Calculated properties

vdW-DF2 run on SiC₂N₄ [No. 224], +2% biaxial strain in the (001) plane (remark: doubtful) finished: hole mass (harmonic mean over directions) = 0.928 m_e
HSE06 run on Al₄Ru₅Nb [No. 123] finished: volume = 14 Å³/atom
r2SCAN run on Pb₂NiY [No. 63] finished: volume = 24 Å³/atom
r2SCAN run on WSiO4 [Pmm2], Pmm2 order with 40% unlike pairs finished: energy of formation = -2.3 eV/atom
r2SCAN run on AgSmSe2 [R-3m] finished: volume = 25 Å³/atom
PBEsol run on ZrAg₂Rb₂Se₄ [No. 21] finished: onset of strong absorption (10 per μm) = 2.578 eV, reflectance at 589 nm = 25.05 %, refractive index at 589 nm = 2.998, extinction coefficient at 589 nm = 0.129, refractive index at 193 nm = 1.996, extinction coefficient at 193 nm = 1.507
PBEsol+DMFT run on C14H8Fe2N6O4S4 [P-1], at 6 GPa finished: largest lasting moment of a d shell in the paramagnet = 1.207 μB, largest instantaneous moment of a d shell = 2.009 μB
MACE-MPA-0+D3(BJ) (machine-learned potential) run on Pb3O4 [Pbam], -1% biaxial strain in the (001) plane finished: volume = 17 Å³/atom; vs expt.: unstrained Pb3O4 (P42/mbc): volume = 18.20 Å³/atom (293 K, diffraction)
PET-OMat-S (machine-learned potential) run on Mn₁₂La [No. 139] (remark: without LO-TO splitting) finished: top optical phonon = 285 cm-1
PBEsol run on CuCo₆Ti₅ [No. 71], -1.5% uniaxial strain along [001] finished: density of states within about 0.4 eV of the Fermi level = 0.886 states/eV per atom, energy relative to the unstrained cell = 0.922 meV/atom, uniaxial stress, positive in tension = -1.687 GPa
LAK run on SnMg₂Cs₄Si [No. 38] finished: volume = 46 Å³/atom
LDA run on CoPdAs [P4/nmm], on the lattice of CoCuAs finished: density of states within about 0.2 eV of the Fermi level = 0.328 states/eV per atom
PBEsol run on Zr₄N₂O₅ [No. 108], -2% biaxial strain in the (110) plane finished: volume = 11 Å³/atom
r2SCAN run on Co₃FeSc₂ [No. 166], +0.8% biaxial strain in the (0001) plane (remark: doubtful) finished: volume = 14 Å³/atom
HISS run on In₂Cu₅ZnCa₄ [No. 38], on the lattice of Ca4ZnCu5Al2 finished: density of states within about 0.4 eV of the Fermi level = 0.323 states/eV per atom
PBEsol run on NiSn [C2/m] finished: volume = 16 Å³/atom; vs expt.: NiSn (P63/mmc): volume = 18.18 Å³/atom (diffraction)
r2SCAN run on ZnSc2SnN4 [Pm] finished: volume = 14 Å³/atom
PET-OMat-S (machine-learned potential) run on La₅BaS₈ [No. 82] finished: volume = 25 Å³/atom
BEEF-vdW run on Al₆AgCoRu₂ [No. 38] finished: density of states within about 0.2 eV of the Fermi level = 0.369 states/eV per atom
PBEsol run on LuV2O6 [C2/m] finished: energy of formation = -2.7 eV/atom
MACE-MPA-0 (machine-learned potential) run on La2RuGa10 [I4/mmm] (remark: without LO-TO splitting) finished: top optical phonon = 239 cm-1
r2SCAN run on SnMnTl₂Te₄ [No. 121], -2% biaxial strain in the (001) plane finished: volume = 32 Å³/atom; vs expt.: unstrained SnMnTl2Te4 (I-42m): volume = 31.72 Å³/atom (175 K, diffraction)
r2SCAN run on Sn₂Ga₆Cu₃Ca₃Si [No. 5], at 3 GPa finished: density of states within about 0.4 eV of the Fermi level = 0.217 states/eV per atom
vdW-DF-cx run on WBaAs₃ [No. 12] finished: density of states within about 0.2 eV of the Fermi level = 0.411 states/eV per atom
HSEsol run on Re3VS6Se2 [P3m1] finished: net moment = 0.3 μB/atom
TASK run on CS14 [R-3m], at 0.5 GPa finished: hole mass (harmonic mean over directions) = 2.162 m_e
PBEsol run on monoclinic CaGe₂O₅, +1.8% shear strain between [100] and [010] finished: calculated band gap = 2.7 eV
MACE-MPA-0 (machine-learned potential) run on SnPbAl₂Rb₂ [No. 99], +6.75% shear strain between [110] and [001] finished: energy relative to the unstrained cell = 4.526 meV/atom, shear stress = 0.644 GPa
r2SCAN run on Pd4CuAgSn2 [P4/nmm] finished: lattice constant a = 4.453 Å, lattice constant c = 13.00 Å, density = 10.75 g/cm³, mean distance to the nearest neighbour = 2.738 Å, shortest distance from Pd to its first shell of neighbours = 2.699 Å, longest distance from Pd to its first shell of neighbours = 3.403 Å
HSE06 run on Ni₃Pd₃Fe₂ [No. 47], -1% biaxial strain in the (001) plane finished: net moment = 1.3 μB/atom
SevenNet-l3i5 (machine-learned potential) run on PtMn₅ [No. 189] finished: bulk modulus = 285 GPa
TM run on VInCd₂As₄ [No. 82], -0.75% biaxial strain in the (001) plane finished: density of states within about 0.2 eV of the Fermi level = 0.129 states/eV per atom